Computed values

compound  symmetry  system  theory  remark  result  lab value
AuSiP2  P-4m2  -  DFT-LDA  -  formation enthalpy -0.1 eV atom⁻¹  -
antiperovskite Mn3PtN  Pm-3m  on the lattice of Mn3CuN  AM05  -  average DOS within approximately ±0.2 eV of the Fermi level 0.822 states/eV per atom; spin polarisation of the electronic states near the Fermi level 39.14 %; maximum site-projected spin moment 3.017 Bohr magnetons  -
MoPtZn  P4mm, no. 99  -  PET-OMAD-S (machine-learned potential)  -  lowest optical-branch frequency at the BZ center (negative for an imaginary mode) 67.78 1/cm  -
In<sub>3</sub>Al<sub>2</sub>GaSb<sub>6</sub>  C2/m, no. 12  -  DFT (PBEsol)  -  formation enthalpy 0.0 eV atom⁻¹  -
La<sub>2</sub>CuAl<sub>3</sub>  Cm, no. 8  -  DFT (r2SCAN)  -  La-site bond length averaged over the 16 nearest neighbours 3.449 angstrom  -
BaSiF<sub>6</sub>  R-3m, no. 166  -  optB88-vdW  -  cell volume per atom 13 A^3/atom  volume 13.08 Å³/atom (diffraction)
CuIn<sub>2</sub>AsTe<sub>2</sub>  I-4m2, no. 119  -  PBEsol+D3  -  formation enthalpy -0.1 eV atom⁻¹  -
InAlS<sub>3</sub>  R3m, no. 160  (0001) biaxial strain, ε = +2.25%  PET-OMat-S+D3(BJ) (machine-learned potential)  -  strain energy E<sub>s</sub> 7.834 meV atom⁻¹; mean in-plane stress σ<sub>∥</sub> (positive = tensile) 2.554 GPa  -
NiAl<sub>5</sub>  I4/mcm, no. 140  -  hybrid DFT (HSE06)  -  average DOS within approximately ±0.4 eV of the Fermi level 0.226 states/eV per atom  -
BaSrIn2O6  Fm-3m  -  DFT (PBEsol)  -  formation enthalpy -1.8 eV atom⁻¹  -
InGa<sub>6</sub>P<sub>7</sub>  R3m, no. 160  -  PET-OMAD-S (machine-learned potential)  -  lowest optical-branch frequency at the BZ center (negative for an imaginary mode) 36.87 1/cm; orientation-averaged phonon thermal conductivity at room temperature 37.44 W/(m·K); lattice thermal conductivity perpendicular to the c axis at room temperature 43.29 W/(m·K); phonon thermal conductivity along the c-axis at room temperature 25.74 W/(m·K); orientation-averaged phonon thermal conductivity at room temperature for isotopically pure material 39.63 W/(m·K)  -
Ti4C2SSe  P-6m2  -  PBEsol+DMFT  -  largest lasting magnetic moment of any d shell in the paramagnetic regime 0.076 Bohr magnetons; largest instantaneous d-shell moment m<sub>inst</sub> 1.553 Bohr magnetons; ratio of the quasiparticle effective mass to the band mass 1.132  -
ZnP2  P63/mmc  -  HISS+SOC  -  lowest optical-branch frequency at the BZ center (negative for an imaginary mode) 38.28 1/cm  -
KSnSe<sub>3</sub>  P-1, no. 2  -  DFT (PBEsol)  -  directionally averaged hole effective mass (harmonic mean) 1.113 m0; G<sub>VRH</sub> 7.04 GPa; Hill-averaged Young's modulus 18.51 GPa; maximum zone-centre vibrational frequency of the computational cell 240.8 1/cm; Poisson's ratio from the Hill-averaged bulk and shear moduli 0.314; aggregate compressional wave velocity V<sub>P</sub> 2.479 km/s  -
BaMg5P4  P-3m1  -  DFT (PBEsol)  -  directionally averaged hole effective mass (harmonic mean) 0.291 m0; G<sub>VRH</sub> 31.88 GPa; Hill-averaged Young's modulus 81.13 GPa; elastic tensor component C<sub>11</sub> 102.6 GPa; elastic tensor component C<sub>12</sub> 49.10 GPa  -
In<sub>3</sub>Ga<sub>5</sub>Se<sub>5</sub>S<sub>3</sub>  P3m1, no. 156  at p = 3 GPa  r2SCAN+D3(BJ)  -  cell volume per atom 23 A^3/atom  -
Sc<sub>2</sub>TiC<sub>2</sub>  C2/c, no. 15  fixed Sc<sub>2</sub>VC<sub>2</sub> cell  optB86b-vdW  -  average DOS within approximately ±0.2 eV of the Fermi level 0.578 states/eV per atom  -
Pb7Se4Te3  R3m  -  MACE-MPA-0 (machine-learned potential)  -  elastic tensor component C<sub>44</sub> 30.85 GPa; Poisson's ratio from the Hill-averaged bulk and shear moduli 0.280; aggregate compressional wave velocity V<sub>P</sub> 2.973 km/s; polycrystalline shear wave velocity 1.644 km/s; elastic-constant Debye temperature T<sub>D</sub> 171.1 K  -
B3PAsSb  P3m1  -  hybrid DFT (HSE06)  -  calculated bandgap energy 1.1 eV  -
LiNi  R-3m  on the lattice of MgNi  DFT (PBEsol)  -  resistivity–mean free path product in the basal plane 10.57 10⁻¹⁶ Ω m²; ρλ figure of merit for c-axis transport 170.1 10⁻¹⁶ Ω m²  -
ordered Al<sub>0.5</sub>Ga<sub>1.5</sub>S<sub>3</sub>  P1, no. 1  -  DFT (r2SCAN)  -  cell volume per atom 22 A^3/atom  -
Lu<sub>4</sub>SnC<sub>2</sub>As  P-6m2, no. 187  -  BEEF-vdW  -  average DOS within approximately ±0.2 eV of the Fermi level 0.241 states/eV per atom  -
ordered Mg<sub>0.75</sub>Hg<sub>0.25</sub>S  P-43m, no. 215  -  MACE-MPA-0 (machine-learned potential)  -  lowest optical-branch frequency at the BZ center (negative for an imaginary mode) 58.46 1/cm  -
ZrTa<sub>2</sub>N  P4/nmm, no. 129  -  PET-OMAD-S (machine-learned potential)  -  lowest optical-branch frequency at the BZ center (negative for an imaginary mode) 70.97 1/cm  -
BiSb3S4Te2  Cm  -  HSE06+D3(BJ)  -  formation enthalpy -0.3 eV atom⁻¹  -
KIBr  C2/m, no. 12  -  DFT (PBEsol)  -  average high-frequency dielectric constant 3.104; directionally averaged long-wavelength refractive index 1.762  -
Sc<sub>2</sub>BiSbSe<sub>4</sub>Te<sub>2</sub>  Cm, no. 8  -  evGW0@PBEsol  -  calculated lowest direct bandgap 1.528 eV  -
RbAgSi<sub>2</sub>  P4/mmm, no. 123  -  TASK  doubtful  effective mass of electrons 0.52 m0  -
NbVCl<sub>6</sub>  I4/mmm, no. 139  -  DFT (PBEsol)  not the ground state; doubtful  maximum site-projected spin moment 2.030 Bohr magnetons  -
MgYAu<sub>2</sub>Cd<sub>2</sub>  P-3m1, no. 164  -  PET-MAD-S 1.6 (machine-learned potential)  -  lowest optical-branch frequency at the BZ center (negative for an imaginary mode) 44.08 1/cm  -
Rb<sub>2</sub>MnCl<sub>4</sub>Br<sub>2</sub>  I4/mmm, no. 139  -  hybrid DFT (HSE06)  -  cell volume per atom 30 A^3/atom  -
ordered W<sub>0.375</sub>Mo<sub>0.625</sub>  P-4m2, no. 115  -  DFT (r2SCAN)  -  volumetric mass density 13.59 g/cm3; mean distance to the closest neighbouring atom 2.734 angstrom; unit cell dimension a 4.467 angstrom; unit-cell parameter c 6.313 angstrom; W-site bond length averaged over the 8 nearest neighbours 2.735 angstrom  -